Calculated properties

[rev-vdW-DF2] WTiS3Se (space group P3m1), at a pressure of 1.5 GPa: lattice constant a = 3.296 Å, lattice constant c = 11.71 Å, density = 6.132 g/cm³, mean distance to the nearest neighbour = 2.436 Å, shortest distance from S to its first shell of neighbours = 2.400 Å, longest distance from S to its first shell of neighbours = 2.423 Å
[DFT-PBE] TaNbN2 (space group Pmm2), +4.5% shear, axes [100] and [001]: density of states within about 0.2 eV of the Fermi level = 0.068 states/eV per atom, energy relative to the unstrained cell = 15.69 meV/atom, shear stress = 10.14 GPa
[DFT-PBE] CaCdHg6S8 (space group P-42m) (remark: doubtful: the gap is so narrow that the bands may be inverted): mean electron mass = 0.04 m_e
[DFT-PBE] zinc-blende GaN (space group F-43m) (remark: without LO-TO splitting): top optical phonon = 513 cm-1; vs experiment: highest zone-centre phonon 552 cm⁻¹